First-principles data

* AsNbO4 in P21: HISS calculated widest gap near the Fermi level 4.721 eV, calculated gap between filled and empty levels 4.721 eV
* LiBaBO3 in P2_1/c: mBJ calculated widest gap near the Fermi level 6.118 eV, calculated gap between filled and empty levels 6.118 eV
* beta-As2Te3 in R-3m, Ca_Te defect (6-fold site), 1 in 21: evGW0@r²SCAN calculated widest gap near the Fermi level 0.738 eV, calculated gap between filled and empty levels 0.738 eV; vs lab value: undoped As2Te3 (monoclinic, C2/m): band gap = 1.0 eV (0 K)
* W3MoS6Se2 in Imm2: GW (G0W0 from r²SCAN) calculated widest gap near the Fermi level 1.274 eV, calculated gap between filled and empty levels 1.274 eV
* NaTlS3 in Cm, As_S defect (next to 2 S), 1 in 18: HSE06 calculated widest gap near the Fermi level 1.205 eV, calculated gap between filled and empty levels 1.205 eV, net spin moment of the cell 1 μB, largest spin moment on one atom 0.262 μB
* chalcopyrite ZnGeAs2, Ti_Ge defect, 1 in 10: r2SCAN calculated widest gap near the Fermi level 0.753 eV, calculated gap between filled and empty levels 0.753 eV; vs lab value: undoped ZnGeAs2 (I-42d): band gap = 1.15 eV
* La3Y2LuO9 in P3m1, neutral Y vacancy (site 1 of 2), 30-atom cell: r²SCAN+D3(BJ) calculated widest gap near the Fermi level 1.596 eV, calculated gap between filled and empty levels 0.000 eV
* BaCrS2 in P4/nmm, Al substituting for Cr, 1 in 8: HSE06 calculated widest gap near the Fermi level 0.652 eV, calculated gap between filled and empty levels 0.000 eV, net spin moment of the cell 3 μB, largest spin moment on one atom 3.768 μB
* V2SiO5 in I41/amd: MS0 calculated widest gap near the Fermi level 0.867 eV, calculated gap between filled and empty levels 0.867 eV
* melilite-type Ba2FeGe2O7, V_Fe (q = 0) defect, 48-atom cell: HISS (remark: doubtful) calculated widest gap near the Fermi level 2.034 eV
* SnGeSi in I-4m2: LMBJ calculated widest gap near the Fermi level 0.657 eV, calculated gap between filled and empty levels 0.657 eV
* Sr4Hf3ZrO12 in P-1, Y_Sr defect (site 2 of 2), 1 in 8: HSE06 calculated widest gap near the Fermi level 5.730 eV, calculated gap between filled and empty levels 0.000 eV
* InAlN2 in Cm, O_N defect (site 2 of 6), 1 in 16: r2SCAN calculated widest gap near the Fermi level 1.293 eV, calculated gap between filled and empty levels 0.000 eV; vs lab value: Al0.5In0.5N (alloy, wurtzite, P63mc): optical gap = 2.56 eV (film, sputtered on sapphire, degenerate n-type 10^20-10^21 cm-3, Burstein-Moss shifted)
* MgSiO3 post-perovskite, Ni_Mg defect, 1 in 10: HSE06 calculated widest gap near the Fermi level 5.200 eV, calculated gap between filled and empty levels 5.200 eV, net spin moment of the cell 2 μB, largest spin moment on one atom 1.698 μB; vs lab value: undoped MgSiO3 (enstatite, Pbca): band gap = 8.8 eV (300 K, normal-incidence specular reflectance)
* AuAgF6 in P312, Cl_F defect, 1 in 18: HSE06 calculated widest gap near the Fermi level 2.251 eV, calculated gap between filled and empty levels 2.251 eV
* sphalerite ZnTe, Si_Zn defect, 1 in 16: HSE06 calculated widest gap near the Fermi level 1.202 eV, calculated gap between filled and empty levels 1.202 eV; vs lab value: undoped ZnTe (zinc blende, F-43m): band gap = 2.25 eV
* Tl3BO3 in P6_3/m, V_Tl (q = 0) defect, 28-atom cell: r²SCAN+rVV10 calculated widest gap near the Fermi level 1.415 eV, calculated gap between filled and empty levels 0.000 eV
* CdZn2S3 in Imm2, neutral Zn vacancy, 30-atom cell: PBEsol (remark: doubtful: the moment doesn't fit the electron count, so bands are partly filled on this k-mesh) calculated widest gap near the Fermi level 1.655 eV, calculated gap between filled and empty levels 0.000 eV
* NaLiTe in P-62m, As substituting for Te (next to 6 Li and 3 Na), 1 in 9: BLYP calculated widest gap near the Fermi level 2.346 eV, calculated gap between filled and empty levels 0.000 eV
* SnHgS2 in P3m1, As_S defect (site 1 of 2), 1 in 18: LDA calculated widest gap near the Fermi level 0.383 eV, calculated gap between filled and empty levels 0.000 eV
* pyrite-type SnO2 in Pa-3: HSE06 calculated widest gap near the Fermi level 2.675 eV, calculated gap between filled and empty levels 2.675 eV; vs lab value: SnO2 (rutile, P42/mnm): band gap = 3.8 eV (powder, UV-vis-NIR diffuse reflectance)
* Zn2TiO4 in P4_322, Co_Zn defect (6-fold site), 1 in 8: AK13 calculated widest gap near the Fermi level 1.587 eV, calculated gap between filled and empty levels 1.587 eV; vs lab value: undoped Zn2TiO4 (cubic inverse spinel, Fd-3m): optical gap = 3.44 eV (direct Tauc plot, phase assigned within multiphase powder, diffuse reflectance Tauc plot)
* Na2YBiTe4 in P2/m, Pb substituting for Bi, 1 in 4: LDA calculated widest gap near the Fermi level 1.317 eV, calculated gap between filled and empty levels 0.000 eV
* rocksalt SnTe in Fm-3m, substitutional vanadium on the tin site, 1 in 16: B3LYP calculated widest gap near the Fermi level 0.877 eV, calculated gap between filled and empty levels 0.877 eV, net spin moment of the cell 3 μB, largest spin moment on one atom 2.895 μB; vs lab value: undoped SnTe (NaCl type, Fm-3m): band gap = 0.18 eV (300 K)
* ReCl2Br2 in Immm, Cl_Br (q = 0) defect (site 1 of 2), 30-atom cell: HSE06+D3(BJ) calculated widest gap near the Fermi level 2.161 eV, calculated gap between filled and empty levels 2.161 eV, net spin moment of the cell 0.000 μB, largest spin moment on one atom 1.389 μB
* Ge3As2P in C2/m, Li_i (q = 0) defect, 36-atom cell: HSE06+D3(BJ) calculated widest gap near the Fermi level 0.919 eV, calculated gap between filled and empty levels 0.000 eV
* orthorhombic LaGaO3 in Pnma: B3PW91 calculated widest gap near the Fermi level 5.715 eV, calculated gap between filled and empty levels 5.715 eV; vs lab value: band gap = 4.4 eV
* Ga3AlAs4 in P3m1, N_As defect (site 6 of 8), 1 in 24: HSE06 calculated widest gap near the Fermi level 0.660 eV, calculated gap between filled and empty levels 0.660 eV; vs lab value: Ga0.75Al0.25As (alloy, F-43m): band gap = 1.81 eV (film, 300 K, direct, reflectivity)
* In3Al4As7 in Cm, Si_As defect (site 1 of 7), 1 in 21: PBEsol calculated widest gap near the Fermi level 0.593 eV, calculated gap between filled and empty levels 0.000 eV
* SrHfP2O8 in C2/m, V_O (q = 0) defect (site 1 of 3), 36-atom cell: DD-RSH-CAM+SOC calculated widest gap near the Fermi level 7.244 eV, calculated gap between filled and empty levels 7.244 eV
* K3ScCl6 in R-3, Y_Sc defect, 1 in 4: LDA calculated widest gap near the Fermi level 3.988 eV, calculated gap between filled and empty levels 3.988 eV
* GeO2 in I-42d: HSE06@PBE calculated widest gap near the Fermi level 5.726 eV, calculated gap between filled and empty levels 5.726 eV; vs lab value: GeO2 (rutile, P42/mnm): band gap = 4.68 eV